Simulation summary

* Ba3GeN (space group Pm-3m, #221): optB88-vdW cell volume per atom 33.0 Å3/atom
* BaSeSO6 (space group R3), -0.8% biaxial strain in the (0001) plane: HSE06+D3 cell volume per atom 22.3 Å3/atom
* SnAlY6 (space group P4/mmm, #123): PET-OMAD-S (machine-learned potential) cell volume per atom 26.5 Å3/atom
* BaIn2Ga2 (space group I4/mmm): r2SCAN+SOC cell volume per atom 25.9 Å3/atom
* β-WP2, under biaxial strain of +2% in the (001) plane: MS-B86bl cell volume per atom 15.0 Å3/atom; vs experiment: unstrained WP2 (Cmc21): volume = 14.64 Å³/atom (diffraction)
* Zn3HgS4 (space group Amm2, #38): DFT-PBEsol cell volume per atom 20.6 Å3/atom
* chalcostibite CuSbS2 (space group Pnma, #62), uniaxially strained by -0.8% along [010]: DFT-HSE06 cell volume per atom 21.0 Å3/atom; vs experiment: unstrained CuSbS2 (Pnma): volume = 20.70 Å³/atom (diffraction)
* Zn2RuY3 (space group P4/mmm, #123): DFT-r2SCAN cell volume per atom 21.6 Å3/atom
* RhCr3 (space group Pm-3m, #221): HSE12 cell volume per atom 11.8 Å3/atom
* AgMgRbTe2 (space group I-4m2, #119): r2SCAN+D4 cell volume per atom 31.6 Å3/atom
* HgNi2FeN (space group P4/mmm, #123): DFT-r2SCAN cell volume per atom 11.7 Å3/atom
* Ti2Se (space group P63/mmc), -3.6% biaxial strain in the (0001) plane: LAK cell volume per atom 17.2 Å3/atom; vs experiment: unstrained Ti2Se (Pnnm): volume = 16.46 Å³/atom (diffraction)